formula  symmetry  case  method  remark  result  experimental value
Co2AlSi2  P-3m1, no. 164  -  r2SCAN+rVV10  -  density of states within about 0.2 eV of the Fermi energy 0.293 states/eV per atom  -
corundum-type Ti2O3  R-3c, no. 167  +3% (0001) biaxial strain  DFT-PBEsol  doubtful  density of states within about 0.2 eV of the Fermi energy 0.319 states/eV per atom  -
TaMoAs2I2  Cm, no. 8  uniaxially strained by -1% along [010]  PBE+D3(BJ)  doubtful  density of states within about 0.2 eV of the Fermi energy 0.389 states/eV per atom  -
WIrO4  Cmmm  -2.4% uniaxial strain along [010]  optB88-vdW  -  density of states within about 0.2 eV of the Fermi energy 0.317 states/eV per atom; energy difference ΔE with respect to the unstrained lattice 8.124 meV per atom; uniaxial tensile stress (negative in compression) -9.315 GPa  -
TaNb2N3  I4/mmm, no. 139  -  LAK  -  density of states within about 0.2 eV of the Fermi energy 0.415 states/eV per atom  -
PbAlAsSe  P4/mmm, no. 123  with the lattice vectors of SnAlAsSe  DFT (r2SCAN)  -  density of states within about 0.2 eV of the Fermi energy 0.202 states/eV per atom; average v_F 10.92 10⁵ m/s  -
Sr2RuNbO6  C2/m  +2% uniaxial strain along [010], other dimensions held  DFT-PBEsol  -  density of states within about 0.2 eV of the Fermi energy 0.334 states/eV per atom; spin polarisation of the electronic states near the Fermi level -73.49 %; maximum spin magnetic moment on a single atom 0.754 μB; energy difference ΔE with respect to the unstrained lattice 4.003 meV per atom; uniaxial tensile stress (negative in compression) 5.523 GPa  -
Sn2PbSi  P-4m2, no. 115  -  DFT-PBE  doubtful  density of states within about 0.2 eV of the Fermi energy 0.115 states/eV per atom  -
PbCdS2  Cm, no. 8  -  rev-vdW-DF2  -  density of states within about 0.2 eV of the Fermi energy 0.071 states/eV per atom  -
AlB4N3As2  Cm, no. 8  with the lattice vectors of AlB4N3P2  DFT-PBEsol  -  density of states within about 0.2 eV of the Fermi energy 0.184 states/eV per atom  -
hcp Cd  -  -  DFT (LDA)  -  density of states within about 0.2 eV of the Fermi energy 0.295 states/eV per atom; average v_F 11.66 10⁵ m/s  -
Ba2AuSbTe4  Pmmm, no. 47  -  PW91  doubtful  density of states within about 0.2 eV of the Fermi energy 0.273 states/eV per atom  -
NiCuAl  F-43m, no. 216  -  RPBE  -  density of states within about 0.2 eV of the Fermi energy 0.581 states/eV per atom; average v_F 6.725 10⁵ m/s  -
Bi2Sb  C2/m, no. 12  uniaxially strained by +1% along [001]  DFT-PBEsol  doubtful  density of states within about 0.2 eV of the Fermi energy 0.111 states/eV per atom  -
WPI  P-6m2, no. 187  -  PBE+D3(BJ)  -  density of states within about 0.2 eV of the Fermi energy 0.544 states/eV per atom  -
SnPt2Se6  P-3m1, no. 164  +3% strain along the [0001] axis, no transverse cell relaxation  PBE+D3(BJ)  -  density of states within about 0.2 eV of the Fermi energy 0.149 states/eV per atom; energy difference ΔE with respect to the unstrained lattice 2.049 meV per atom; uniaxial tensile stress (negative in compression) 0.989 GPa  -
HfV3N4  Cmmm, no. 65  with the lattice vectors of HfTi3N4  DFT-PBEsol  doubtful  density of states within about 0.2 eV of the Fermi energy 0.754 states/eV per atom; spin polarisation of the electronic states near the Fermi level 39.47 %; maximum spin magnetic moment on a single atom 0.900 μB  -
Eu3PBi  P-6m2, no. 187  -  DFT (r2SCAN)  -  density of states within about 0.2 eV of the Fermi energy 0.555 states/eV per atom; spin polarisation of the electronic states near the Fermi level 97.09 %; maximum spin magnetic moment on a single atom 6.823 μB  -
GaGe2SbTe5  P3m1, no. 156  -  rVV10  -  density of states within about 0.2 eV of the Fermi energy 0.293 states/eV per atom  -
B20 MnSi  P213, no. 198  -  DFT (LDA)  -  density of states within about 0.2 eV of the Fermi energy 0.987 states/eV per atom; spin polarisation of the electronic states near the Fermi level -4.84 %; maximum spin magnetic moment on a single atom 0.522 μB  ordered moment = 0.4 μB (for Mn, roughly, in the limit of 0 K)
InAl5  C2/m  -  DFT-PBEsol  -  density of states within about 0.2 eV of the Fermi energy 0.415 states/eV per atom  -
TaMoN2  Imm2, no. 44  uniaxially strained by -1.2% along [010]  DFT-PBEsol  -  density of states within about 0.2 eV of the Fermi energy 0.384 states/eV per atom; energy difference ΔE with respect to the unstrained lattice 3.338 meV per atom; uniaxial tensile stress (negative in compression) -8.620 GPa  -
ordered GaP0.5Sb0.5  R3m, no. 160  -3% equibiaxial strain in (0001), other strain components zero  DFT (r2SCAN)  -  density of states within about 0.2 eV of the Fermi energy 0.013 states/eV per atom; energy difference ΔE with respect to the unstrained lattice 24.35 meV per atom; mean in-plane stress σ_∥ (positive = tensile) -5.570 GPa  -
Si4GeC3  P-43m, no. 215  uniaxially strained by +1% along [111]  LAK  doubtful  density of states within about 0.2 eV of the Fermi energy 0.082 states/eV per atom  -
IrPtO4  P-3m1  -0.8% biaxial strain in the (0001) plane  PBE+D3(BJ)  -  density of states within about 0.2 eV of the Fermi energy 0.440 states/eV per atom; energy difference ΔE with respect to the unstrained lattice 2.070 meV per atom; mean in-plane stress σ_∥ (positive = tensile) -3.523 GPa  -
Ni2InSb  Fm-3m, no. 225  P = 8 GPa  DFT-PBE  -  density of states within about 0.2 eV of the Fermi energy 0.471 states/eV per atom; average v_F 4.674 10⁵ m/s  -
In3AlNSb3  Pmm2, no. 25  +1% equibiaxial strain in (001), other strain components zero  DFT-PBE  -  density of states within about 0.2 eV of the Fermi energy 0.201 states/eV per atom; energy difference ΔE with respect to the unstrained lattice 1.893 meV per atom; mean in-plane stress σ_∥ (positive = tensile) 1.064 GPa  -
Ga2Al2N3P  P3m1  -  DFT-PBEsol  -  density of states within about 0.2 eV of the Fermi energy 0.058 states/eV per atom  -
NbMoN2  P-6m2  -  DFT-PBE  -  density of states within about 0.2 eV of the Fermi energy 0.464 states/eV per atom; average v_F 4.727 10⁵ m/s  -
PtPdSi2  Pmn21, no. 31  [001]–[100] shear strain: +2.25%  DFT-PBE  -  density of states within about 0.2 eV of the Fermi energy 0.233 states/eV per atom  -
RuCo2Si6  Immm, no. 71  -  DFT (r2SCAN)  -  density of states within about 0.2 eV of the Fermi energy 0.415 states/eV per atom  -
Ir2Cu  I4/mmm  -  RPBE  -  density of states within about 0.2 eV of the Fermi energy 1.009 states/eV per atom; average v_F 3.574 10⁵ m/s  -